DFT results

hafnium germanide HfGe (space group Fm-3m, No. 225), (0 0 1)-oriented surface, 16.1 Å thick film
functional: DFT-HSE06
calculated band gap: 0.00 eV
lab value: bulk HfGe (Pnma): band gap = 0 eV (metallic, no gap)

RhCu2 intermetallic (space group P-3m1, No. 164), (0001)-oriented surface, 6.3 Å thick film
functional: DFT-HSE06
remark: doubtful: it includes the strain energy of another functional's geometry
surface energy: 1.52 J/m²

ScPdGa (space group P-6m2), (11-20) surface, 6.5 Å film
functional: DFT-r2SCAN
mean distance to the nearest neighbour: 2.619 Å
distance between the film's outermost nuclei: 4.783 Å
shortest distance between two atoms: 2.485 Å

Ca5Au4In (space group P4/mmm), (110) surface, 10.1 Å film
functional: DFT-PBEsol
mean distance to the nearest neighbour: 2.995 Å
distance between the film's outermost nuclei: 7.981 Å
shortest distance between two atoms: 2.913 Å

Y2RuFe3 (space group P63/mmc)
functional: PET-OMat-S (machine-learned potential)
volume: 16.2 Å³ per atom

vanadium tantalum niobium carbide VTa2NbC4 (space group I-4m2, No. 119), neutral vanadium-on-Ta antisite defect (site 1 of 2), 32-site supercell
functional: r2SCAN+SOC
density of states within about 0.4 eV of the Fermi level: 0.414 states/eV per atom

ScAgZnAl intermetallic (space group F-43m, No. 216)
functional: DFT-HSE06
density of states within about 0.4 eV of the Fermi level: 0.259 states/eV per atom

PbCuAsO4 (space group P-1, No. 2)
functional: GW (G0W0@r2SCAN)
calculated widest gap near the Fermi level: 3.291 eV
calculated gap between filled and empty levels: 3.291 eV